[PET-OMAD-S (machine-learned potential)] Ag1 Br1 In1 P1 (space group P2/m) (remark: without LO-TO splitting): highest phonon wavenumber at q = 0 (without LO–TO splitting) = 264 1/cm
[SevenNet-0 (machine-learned potential)] Bi1 Sb1 Te3, 2D slab, under an in-plane biaxial strain of +3% (remark: without LO-TO splitting): highest phonon wavenumber at q = 0 (without LO–TO splitting) = 149 1/cm
[MACE-MPA-0 (machine-learned potential)] N2 V1 Zr1 (space group P4/mmm) (remark: without LO-TO splitting): highest phonon wavenumber at q = 0 (without LO–TO splitting) = 480 1/cm
[PET-OMat-S (machine-learned potential)] C1 N1 Nb1 W1 (space group Pmm2), -4.5% (010) biaxial strain (remark: without LO-TO splitting): highest phonon wavenumber at q = 0 (without LO–TO splitting) = 725 1/cm
[PET-MAD-S 1.6 (machine-learned potential)] NiZnGa2 (space group P-3m1), at 6 GPa (remark: without LO-TO splitting): highest phonon wavenumber at q = 0 (without LO–TO splitting) = 307 1/cm
[r2SCAN+D3(BJ)] O2 Si1 (space group I-42d) (remark: without LO-TO splitting): highest phonon wavenumber at q = 0 (without LO–TO splitting) = 1121 1/cm; vs observed: O2 Si1 (rutile (stishovite), P42/mnm): highest zone-centre phonon = 967 cm⁻¹ (Raman scattering)
[GGA-PBEsol] S1 Se1 Sn1, 2D slab, under an in-plane biaxial strain of +2.4% (remark: without LO-TO splitting): highest phonon wavenumber at q = 0 (without LO–TO splitting) = 310 1/cm
[PET-OMAD-S (machine-learned potential)] ZrSiC2 (space group P63mc) (remark: without LO-TO splitting): highest phonon wavenumber at q = 0 (without LO–TO splitting) = 809 1/cm
[GGA-PBEsol] Mg4 Sb4 Sr1 Yb1 (space group P2/m) (remark: without LO-TO splitting): highest phonon wavenumber at q = 0 (without LO–TO splitting) = 263 1/cm
[GGA-PBEsol] HfZrTi2N4 (space group Pmmm), -0.8% biaxial strain in the (010) plane (remark: without LO-TO splitting): highest phonon wavenumber at q = 0 (without LO–TO splitting) = 648 1/cm
[GGA-PBEsol] rock-salt InN (space group Fm-3m) (remark: without LO-TO splitting): highest phonon wavenumber at q = 0 (without LO–TO splitting) = 273 1/cm; vs observed: InN (F-43m): highest zone-centre phonon = 457 cm⁻¹ (film, Raman scattering)
[PET-OMat-S (machine-learned potential)] ordered Ga0.5In0.5As0.5Sb0.5 (space group Pmm2), under uniaxial strain of +1% in the [010] direction (remark: without LO-TO splitting): highest phonon wavenumber at q = 0 (without LO–TO splitting) = 209 1/cm
[GGA-PBE] L10 NiCu (space group P4/mmm) (remark: without LO-TO splitting): highest phonon wavenumber at q = 0 (without LO–TO splitting) = 274 1/cm
[MACE-MPA-0 (machine-learned potential)] Cd1 Pb1 Te2 (space group P3m1) (remark: without LO-TO splitting): highest phonon wavenumber at q = 0 (without LO–TO splitting) = 122 1/cm
[r²SCAN] Mg4PI5 (space group P-62m) (remark: without LO-TO splitting): highest phonon wavenumber at q = 0 (without LO–TO splitting) = 391 1/cm
[r²SCAN] ordered In0.75Ga0.25Se (space group I-42m) (remark: without LO-TO splitting): highest phonon wavenumber at q = 0 (without LO–TO splitting) = 254 1/cm
[PET-OMat-S (machine-learned potential)] Al1 C1 Hf1 Ta1 (space group P-3m1) (remark: without LO-TO splitting): highest phonon wavenumber at q = 0 (without LO–TO splitting) = 640 1/cm
[GGA-PBE] Ge (space group I4/mmm) (remark: without LO-TO splitting): highest phonon wavenumber at q = 0 (without LO–TO splitting) = 279 1/cm; vs observed: Ge (Fd-3m): highest zone-centre phonon = 300 cm⁻¹ (at room temperature, by Raman spectroscopy, on intrinsic Ge)
[PET-OMAD-S (machine-learned potential)] ordered Ta0.5Nb1.5AsN (space group Cm) (remark: without LO-TO splitting): highest phonon wavenumber at q = 0 (without LO–TO splitting) = 508 1/cm
[DFT-LDA] Li2 O1 (space group Pn-3m), under 2 GPa pressure (remark: without LO-TO splitting): highest phonon wavenumber at q = 0 (without LO–TO splitting) = 828 1/cm; vs observed: Li2 O1 (antifluorite, Fm-3m) at ambient pressure: highest zone-centre phonon = 520 cm⁻¹ (powder, Raman spectroscopy)
[DFT-LDA] Pb1 S2 Zn1 (space group P3m1) (remark: without LO-TO splitting): highest phonon wavenumber at q = 0 (without LO–TO splitting) = 324 1/cm
[SevenNet-l3i5 (machine-learned potential)] Al3 Zn1 (space group Pm-3m) (remark: without LO-TO splitting): highest phonon wavenumber at q = 0 (without LO–TO splitting) = 253 1/cm
[GGA-PBEsol] 4H-ZnS, +0.8% (0001) biaxial strain (remark: without LO-TO splitting): highest phonon wavenumber at q = 0 (without LO–TO splitting) = 334 1/cm; vs observed: unstrained ZnS (F-43m): highest zone-centre phonon = 277.5 cm⁻¹ (16 K, Raman scattering)
[vdW-DF-cx] Cl1 P1 Zr1 (space group P-4m2) (remark: without LO-TO splitting): highest phonon wavenumber at q = 0 (without LO–TO splitting) = 334 1/cm
[DFT-LDA] B1 LiCl (remark: without LO-TO splitting): highest phonon wavenumber at q = 0 (without LO–TO splitting) = 230 1/cm; vs observed: LiCl (Fm-3m): highest zone-centre phonon = 201 cm⁻¹ (film, far-infrared transmission)
[MACE-MPA-0 (machine-learned potential)] Mg2SSe (space group P4/mmm), -0.75% uniaxial strain along [110] (remark: without LO-TO splitting): highest phonon wavenumber at q = 0 (without LO–TO splitting) = 252 1/cm
[PET-OMat-S (machine-learned potential)] Hf1 Mo2 Si2 (space group I4/mmm) (remark: without LO-TO splitting): highest phonon wavenumber at q = 0 (without LO–TO splitting) = 533 1/cm
[PET-OMAD-S (machine-learned potential)] HfNb4N5 (space group I4/m) (remark: without LO-TO splitting): highest phonon wavenumber at q = 0 (without LO–TO splitting) = 626 1/cm
[GGA-PBEsol] N2 Si1 Zn1 (space group R3m), -0.8% (0001) biaxial strain (remark: without LO-TO splitting): highest phonon wavenumber at q = 0 (without LO–TO splitting) = 1009 1/cm
[GGA-PBEsol] Ba1 Cd1 Pb2 (space group Amm2) (remark: without LO-TO splitting): highest phonon wavenumber at q = 0 (without LO–TO splitting) = 109 1/cm
[MACE-MPA-0 (machine-learned potential)] O4 Ta1 Y1 (space group P21) (remark: without LO-TO splitting): highest phonon wavenumber at q = 0 (without LO–TO splitting) = 761 1/cm; vs observed: O4 Ta1 Y1 (C2/c): highest zone-centre phonon = 825 cm⁻¹ (powder, Raman at room temperature)
[GGA-PBEsol] cubic TiC, +2% (111) biaxial strain (remark: without LO-TO splitting): highest phonon wavenumber at q = 0 (without LO–TO splitting) = 523 1/cm